r2SCAN+rVV10 gives Zn₂GeSe₄ (I4̄2m) a volume of 24 Å³ per atom.

HSE gives Ga3GeCN3 (Pm) a volume of 12 Å³ per atom.

r²SCAN predicts that La₃₁Ti intermetallic (Pm3̄m) has a volume of 37 Å³ per atom.

r²SCAN gives barium magnesium phosphide (BaMg₂P₂) (P3̄m1) a volume of 25 Å³ per atom.

r2SCAN+rVV10 predicts that 1T-PdTe₂ (no spin) has a volume of 24 Å³ per atom. Experimentally, PdTe2 (P-3m1) has a volume of 23.90 Å³/atom (113 K, diffraction).

r²SCAN gives sodium niobium selenide (NaNb₆Se₈) (P3̄) a volume of 21 Å³ per atom.

r²SCAN predicts that Ag₈CdAl₂ intermetallic (C2/m) has a volume of 17 Å³ per atom.

LDA gives MgTa2N3 (P63/mcm) a volume of 10 Å³ per atom.

r2SCAN+rVV10 gives In₃₂AgAs₇P₂₄ (Cmm2) a volume of 26 Å³ per atom.

r²SCAN predicts that Ag₃SF (R3) has a volume of 18 Å³ per atom.

HSE gives SnNa₂TeO₆ (P2₁/c) a volume of 11 Å³ per atom. Measurements on it find a volume of 11.35 Å³/atom (diffraction).

r²SCAN predicts that CuBaSF (P4/nmm) has a volume of 19 Å³ per atom.

r2SCAN+rVV10 predicts that In₁₂AuZn₁₁Ag₁₂Se₃₆ (Cm) has a volume of 26 Å³ per atom.

r2SCAN+rVV10 gives barium lanthanum copper selenide (BaLaCuSe₃) (Pnma) a volume of 28 Å³ per atom.

r²SCAN predicts that hafnium niobium germanide (Hf₂NbGe₂) (P4/mbm) has a volume of 18 Å³ per atom.

r²SCAN gives Sr11Lu24HgO48 (Imm2) a volume of 14 Å³ per atom.

r²SCAN predicts that KHC₅O₄S₂ (P2₁/c) has a volume of 15 Å³ per atom.

r²SCAN gives LaCu₄Al₂ intermetallic (I4/mmm) a volume of 16 Å³ per atom.

r2SCAN+rVV10 gives rhombohedral alite (Ca₃SiO₅) a volume of 14 Å³ per atom. As measured, it has a volume of 13.10 Å³/atom (diffraction).

r²SCAN gives AlSr₂SbO₆ (Fm3̄m) a volume of 12 Å³ per atom.

r2SCAN+U+rVV10 predicts that nickel vanadium oxide (NiV₂O₆) (C2/c) has a volume of 13 Å³ per atom. Measurements on NiV2O6 (P-1) find a volume of 10.88 Å³/atom (diffraction).

r2SCAN+rVV10 predicts that La3Pd4 (R-3) has a volume of 23 Å³ per atom.

r²SCAN gives strontium nickel germanide (SrNi₆Ge₄) (P6̄m2) a volume of 14 Å³ per atom.

r²SCAN gives uranium rhodium boride (URh₃B) (Pm3̄m) a volume of 15 Å³ per atom.